Calculations on Na2NiSi4O10 (P-1) with r2SCAN+U yield a volume per atom of 12.6 Å3/atom.

Calculations on Cm2Cl3 (C2/m, No. 12) with r2SCAN+rVV10 yield a volume per atom of 27.0 Å3/atom.

With r2SCAN, we obtain for CrFeRh6 (P4/mmm, No. 123) a volume per atom of 13.5 Å3/atom.

Calculations on scheelite-type rubidium metaperiodate with r2SCAN yield a volume per atom of 19.1 Å3/atom. When it is measured, the volume is 19.04 Å³/atom (diffraction).

With r2SCAN, we obtain for Mg2PtSi2 (P4/mbm, No. 127) a volume per atom of 16.7 Å3/atom.

With r2SCAN, we obtain for Ca2LaVN4 (Pmn21, No. 31) a volume per atom of 16.6 Å3/atom.

Calculations on CsYBeF6 (P21/m, No. 11) with r2SCAN yield a volume per atom of 14.7 Å3/atom.

Calculations on Tl2CdI2Cl2 (I4/mmm, No. 139) with r2SCAN+rVV10 yield a volume per atom of 33.0 Å3/atom.

Calculations on Mg2MnCo5B2 (Pbam, No. 55) with r2SCAN yield a volume per atom of 10.8 Å3/atom.

Calculations on SrNi3 (Pmmn, No. 59) with r2SCAN yield a volume per atom of 18.2 Å3/atom.

Calculations on YRu2Al10 (Cmcm, No. 63) with r2SCAN yield a volume per atom of 16.1 Å3/atom.

With r2SCAN, we obtain for Ag2Au2Ge (C2/m, No. 12) a volume per atom of 17.7 Å3/atom.

With r2SCAN, we obtain for Sr6CuRu2O12 (C2/m) a volume per atom of 13.8 Å3/atom.

With r2SCAN, we obtain for Hf4AlSi (I422, No. 97) a volume per atom of 19.4 Å3/atom.

With r2SCAN, we obtain for CaRu2Sb2 (I4/mmm, No. 139) a volume per atom of 21.7 Å3/atom.

With r2SCAN+rVV10, we obtain for Ba5Au2O2 (C2/m, No. 12) a volume per atom of 30.9 Å3/atom.